Simulation summary

PdNb2S6, sheet; PBEsol; a 3.230 Å; unit-cell edge length b 17.95 Å; mean NN distance 2.389 Å; thickness d from the bottommost to the topmost atom 3.650 Å; shortest center-to-vertex distance in the S coordination polyhedron 2.323 Å; distance from S to its farthest first-shell neighbor 2.585 Å
Mn2FeTe3 in R32, -0.75% biaxial strain in the (0001) plane; PBE; a 7.206 Å; length of lattice vector c 16.77 Å; density ρ 7.247 g/cm³; mean NN distance 2.706 Å; shortest center-to-vertex distance in the Fe coordination polyhedron 2.626 Å; distance from Fe to its farthest first-shell neighbor 3.077 Å
monoclinic Ta2Nb3TiC6 in Pm; r2SCAN; a 5.452 Å; unit-cell edge length b 3.152 Å; length of lattice vector c 7.715 Å; density ρ 9.526 g/cm³; mean NN distance 2.208 Å; β (conventional cell) 90.03 °
trigonal TaWTi2N4 in P3m1; PBEsol; a 2.878 Å; length of lattice vector c 22.14 Å; density ρ 10.80 g/cm³; mean NN distance 2.152 Å; shortest center-to-vertex distance in the Ta coordination polyhedron 2.198 Å; distance from Ta to its farthest first-shell neighbor 2.222 Å
tetragonal Pb6S3Se2Te in P4/mmm, under 0.5 GPa; PBEsol; a 4.283 Å; length of lattice vector c 18.13 Å; density ρ 8.111 g/cm³; mean NN distance 2.991 Å; shortest center-to-vertex distance in the Se coordination polyhedron 2.964 Å; distance from Se to its farthest first-shell neighbor 3.029 Å
MgZnO2 in Cm, +2% biaxial strain in the (010) plane; PBEsol; a 17.20 Å; unit-cell edge length b 3.202 Å; length of lattice vector c 5.263 Å; density ρ 4.184 g/cm³; mean NN distance 1.981 Å; shortest center-to-vertex distance in the O coordination polyhedron 1.971 Å
Ti4AlN3 in P63/mmc; PBEsol; a 2.964 Å; length of lattice vector c 23.27 Å; density ρ 4.885 g/cm³; mean NN distance 2.165 Å; shortest center-to-vertex distance in the Al coordination polyhedron 2.815 Å; distance from Al to its farthest first-shell neighbor 2.964 Å; vs experiment: a = 2.988 Å (powder, X-ray diffraction), density = 4.76 g/cm³
orthorhombic ordered Mo0.25W0.75S2 in Imm2, -1.2% strain applied along the [001] axis; PBE+D3(BJ); a 3.161 Å; unit-cell edge length b 24.26 Å; length of lattice vector c 5.395 Å; density ρ 7.255 g/cm³; mean NN distance 2.396 Å; shortest center-to-vertex distance in the Mo coordination polyhedron 2.396 Å
Sn3GeO8 in Immm, +1% biaxial strain in the (100) plane; r2SCAN; a 6.214 Å; unit-cell edge length b 6.686 Å; length of lattice vector c 6.699 Å; density ρ 6.644 g/cm³; mean NN distance 1.974 Å; shortest center-to-vertex distance in the Ge coordination polyhedron 1.913 Å
rhombohedral K4Ni7Ge2 in R-3m; PBE; a 5.760 Å; length of lattice vector c 27.46 Å
hexagonal CeAuSn in P6_3mc, +2% strain applied along the [0001] axis; PBEsol; a 4.711 Å; length of lattice vector c 7.551 Å; density ρ 10.43 g/cm³; mean NN distance 2.886 Å; shortest center-to-vertex distance in the Ce coordination polyhedron 3.058 Å; distance from Ce to its farthest first-shell neighbor 3.775 Å; vs experiment: unstrained CeAuSn (P63mc): a = 4.727, c = 7.716 Å (diffraction)
B2 MgAg in Pm-3m, under 2 GPa; PBEsol; a 3.253 Å; density ρ 6.378 g/cm³; mean NN distance 2.817 Å; shortest center-to-vertex distance in the Mg coordination polyhedron 2.817 Å; distance from Mg to its farthest first-shell neighbor 2.817 Å; volume change -2.500 %; vs experiment: MgAg (beta', Pm-3m) at ambient pressure: density = 6.089 g/cm³ (single crystal, 150 K); MgAg (CsCl type, Pm-3m) at ambient pressure: a = 3.31 Å (298 K)
orthorhombic HFeSe2 in Pnnm, -1% equibiaxial strain in (001); PBE; a 5.226 Å; unit-cell edge length b 5.848 Å; length of lattice vector c 3.693 Å; density ρ 6.320 g/cm³; mean NN distance 1.882 Å; shortest center-to-vertex distance in the Fe coordination polyhedron 2.402 Å
MgNiZn in Imma, -0.75% uniaxial strain along [100]; PBEsol; a 4.876 Å; unit-cell edge length b 5.070 Å; length of lattice vector c 6.792 Å; density ρ 5.870 g/cm³; mean NN distance 2.559 Å; shortest center-to-vertex distance in the Zn coordination polyhedron 2.438 Å
Ag4Bi in Ccce, at 1 GPa; r2SCAN; a 5.646 Å; unit-cell edge length b 15.17 Å; length of lattice vector c 4.941 Å; density ρ 10.05 g/cm³; mean NN distance 2.835 Å; shortest center-to-vertex distance in the Ag coordination polyhedron 2.808 Å
Al2NP in R3m, -3% uniaxial strain along [1-100]; PBEsol; a 3.380 Å; length of lattice vector c 17.51 Å; density ρ 2.789 g/cm³; mean NN distance 2.014 Å; shortest center-to-vertex distance in the P coordination polyhedron 2.245 Å; distance from P to its farthest first-shell neighbor 2.342 Å
rhombohedral LaBiFe2O6 in R3; r2SCAN; a 5.605 Å; length of lattice vector c 13.70 Å; density ρ 7.429 g/cm³; mean NN distance 2.050 Å; shortest center-to-vertex distance in the Bi coordination polyhedron 2.332 Å; distance from Bi to its farthest first-shell neighbor 2.426 Å
orthorhombic ordered BaZr0.5Ti0.5O3 in Pmm2, under 12 GPa; PBE; a 4.048 Å; unit-cell edge length b 8.012 Å; length of lattice vector c 4.079 Å; density ρ 6.397 g/cm³; mean NN distance 2.120 Å; shortest center-to-vertex distance in the O coordination polyhedron 1.847 Å
cupric chloride, sheet, uniaxially strained in-plane by +3%, normal to a shortest lattice vector; PBE (remark: doubtful); a 3.281 Å
tetragonal TaIrCo2 in P4/mmm, under 5 GPa; PBEsol; a 3.703 Å; length of lattice vector c 3.643 Å; density ρ 16.32 g/cm³; mean NN distance 2.597 Å; shortest center-to-vertex distance in the Co coordination polyhedron 2.597 Å; distance from Co to its farthest first-shell neighbor 2.618 Å
Mn2CuAl in Pmmm; PBEsol; a 2.679 Å; unit-cell edge length b 3.547 Å; length of lattice vector c 5.215 Å; density ρ 6.716 g/cm³; mean NN distance 2.565 Å
rhombohedral LiMn3Fe2O8 in R3m; PBEsol; a 5.724 Å; length of lattice vector c 13.96 Å; density ρ 5.172 g/cm³; mean NN distance 1.908 Å; shortest center-to-vertex distance in the O coordination polyhedron 1.899 Å; distance from O to its farthest first-shell neighbor 1.954 Å
W4S3Se4Te in Cm, +1.6% uniaxial strain along [010]; r2SCAN+D3(BJ); a 26.71 Å; unit-cell edge length b 3.329 Å; length of lattice vector c 5.646 Å; density ρ 8.621 g/cm³; mean NN distance 2.471 Å; shortest center-to-vertex distance in the Te coordination polyhedron 2.693 Å
orthorhombic HfPdNi in Pnma, under 10 GPa; PBE; a 6.310 Å; unit-cell edge length b 3.562 Å; length of lattice vector c 8.007 Å; density ρ 12.68 g/cm³; mean NN distance 2.519 Å; ⟨d_NN⟩ (Ni site, 9-fold coordination) 2.600 Å